Simulation summary

rhombohedral RbInO<sub>2</sub> (R-3m)
functional: HSE
calculated VBM–CBM gap: 3.71 eV

hexagonal RbLuCdF<sub>6</sub> (P-6)
functional: HSE
calculated VBM–CBM gap: 7.14 eV

Th2AlH4 (I4/mcm)
functional: HSE
calculated VBM–CBM gap: 0.00 eV

CaLuScO4 (Pmc21)
functional: HSE
calculated VBM–CBM gap: 5.33 eV

orthorhombic AgBiSeBr<sub>2</sub> (Cmcm)
functional: HSE06+D3
calculated VBM–CBM gap: 1.40 eV

PaZrAs2 (P4/nmm)
functional: r²SCAN
calculated VBM–CBM gap: 0.00 eV

tetragonal Cs<sub>2</sub>HgF<sub>4</sub> (I4/mmm)
functional: HSE
calculated VBM–CBM gap: 3.78 eV

RbFe2SeS2 (Cmcm)
functional: HSE
calculated VBM–CBM gap: 2.24 eV

orthorhombic Cs<sub>3</sub>Co<sub>2</sub>(ClO<sub>4</sub>)Cl<sub>6</sub> (Amm2)
functional: r2SCAN+U+rVV10
calculated VBM–CBM gap: 3.30 eV

SrZn2N2 (P-3m1)
functional: HSE06 with spin-orbit coupling
calculated VBM–CBM gap: 1.65 eV
expt.: band gap = 1.6 eV (powder)

monoclinic Lu<sub>4</sub>B<sub>2</sub>O<sub>9</sub> (P2<sub>1</sub>/m)
functional: DD-r2SCANH with spin-orbit coupling
calculated VBM–CBM gap: 7.30 eV

HgCl2 (Pnma)
functional: DD-r2SCANH with spin-orbit coupling
calculated VBM–CBM gap: 5.30 eV
expt.: band gap = 4.4 eV